Simulation summary

Experimentally, Be (P63/mmc) has a density of 1850 kg/m³ (at STP).
Q: What does PBE give for Be (Cmcm)?
A: The unit-cell edge length a is 2.259 angstrom, the cell parameter along the b axis is 3.925 angstrom, the unit-cell parameter c is 3.571 angstrom, the volumetric mass density is 1.891 g/cm^3, the average nearest-neighbor distance is 2.211 angstrom and the Be–neighbour distance averaged over the 12 closest atoms is 2.237 angstrom.

Q: What does PBE give for the monoclinic Cr3Te4(0 0 1) surface (6.1 Å film)?
A: The average nearest-neighbor distance is 2.562 angstrom, the distance between the top and bottom atomic planes of the slab is 4.595 angstrom and the closest atom–atom distance is 2.490 angstrom.

Task: estimate the PBEsol result for the GaAl4As4Sb(11-20) surface (R3m, #160) (6.1 Å film).
Answer: ionisation energy 5.14 eV

Task: estimate the PBE result for the (11-20) surface of L11 NiCu (R-3m) (3.8 Å film).
Answer: magnetic moment 0.29 μ_B/atom

Task: estimate the LDA result for a nanosheet of rhombohedral GeSe (2 layers).
Answer: cleavage energy E_cl 0.86 J m⁻²

In the lab, bulk HfO2 (phase not stated) shows a band gap of 5.5 eV (bulk).
Q: What does rev-vdW-DF2 give for the t-HfO2(1 0 0) surface (7.2 Å film)?
A: The calculated band gap is 3.61 eV.

Q: What does PBE give for a nanosheet of NbSe2 (P6_3/mmc, #194) (1 layer)?
A: The density of electronic states g(E) within roughly 0.2 eV on either side of the Fermi level is 0.886 states/eV per atom.

Q: What does PBEsol give for a nanosheet of InBiSb2Te6 (remark: doubtful)?
A: The EA is 4.81 eV.

Q: What does r2SCAN give for the KScO2(11-20) surface (R-3m, #166) (9.6 Å film)?
A: The calculated direct gap E_g,dir is 3.216 eV.

As measured, InP (P63mc) has a band gap of 1.42 eV (nanostructure, 300 K, photoluminescence).
Task: estimate the HSE06@PBE result for wurtzite InP (P63mc).
Answer: calculated direct gap E_g,dir 1.139 eV

As measured, RuO2 (P42/mnm) has a volume of 10.46 Å³/atom (diffraction).
Q: What does PBEsol give for rutile RuO2?
A: The average volume per atom is 10.3 A^3/atom.

Q: What does rev-vdW-DF2 give for a Sb-for-Cd substitution (Sb_Cd) in hexagonal CdH2O2 (1 in 9)?
A: The substitution energy E_sub is 1.45 eV.

Q: What does r2SCAN give for a slab model of the (0001) surface of ReFe3 (about 10 Å thick ({0001} on the underlying hexagonal axes)) (remark: doubtful)?
A: The E_vac − E_F is 5.22 eV.

Task: estimate the r²SCAN+rVV10 result for the IrPdSi2(1 0 0) surface (Pmn2_1, #31) (8.7 Å film) (remark: doubtful: it includes the strain energy of another functional's geometry).
Answer: surface energy per unit area 2.29 J m⁻²

Task: estimate the r2SCAN result for the ZrTi7N4(0 1 0) surface (Amm2, #38) (10.5 Å film).
Answer: surface energy per unit area 2.44 J m⁻²

Q: What does PBE+D3(BJ) give for an Al-for-Sn substitution (Al_Sn) in ZnSnN2 (R3m, #160) (1 in 7) (remark: doubtful)?
A: The total magnetic moment per cell is 0.000 Bohr magnetons and the maximum site-projected spin moment is 0.000 Bohr magnetons.

Task: estimate the LDA result for a neutral Ge vacancy (V_Ge) in Sn2GeSeTe2 (P3m1, #156) (24-atom cell, from the pure elements).
Answer: formation energy 0.37 eV

Task: estimate the LDA result for a nanosheet of TiZrNTe2 (R3m, #160) (3 layers).
Answer: density of electronic states g(E) within roughly 0.2 eV on either side of the Fermi level 0.405 states/eV per atom

Task: estimate the PBEsol result for an I-for-S substitution (I_S) in a sheet of HfS2 (1 in 24) (remark: doubtful).
Answer: E_vac − E_F 5.00 eV

Task: estimate the PBEsol result for the (11-20) surface of TaNbCN (P3m1) (7.5 Å film).
Answer: surface energy per unit area 3.39 J m⁻²

As measured, MnO (Fm-3m) has an ordered moment of 5 μB (for Mn, neutron diffraction).
Task: estimate the PBE result for rock-salt MnO (Fm-3m) (remark: not the ground state).
Answer: density of electronic states g(E) within roughly 0.2 eV on either side of the Fermi level 0.448 states/eV per atom, average electron speed at the Fermi level 3.435 10⁵ m/s, spin polarisation near the Fermi level 42.89 % and maximum site-projected spin moment 4.332 Bohr magnetons

Measurements on SrSnO3 (Pnma) find a volume of 13.07 Å³/atom (diffraction).
Task: estimate the PBEsol result for tetragonal SrSnO3.
Answer: average volume per atom 13.3 A^3/atom

Q: What does WC give for the Na2SO4-V(0 1 0) surface (11.9 Å film)?
A: The ionisation energy is 6.17 eV.

Task: estimate the SCAN result for PtAuSn3Ge5 (P1, #1) (remark: doubtful: it includes the strain energy of another functional's geometry).
Answer: ΔE_f -0.07 eV atom⁻¹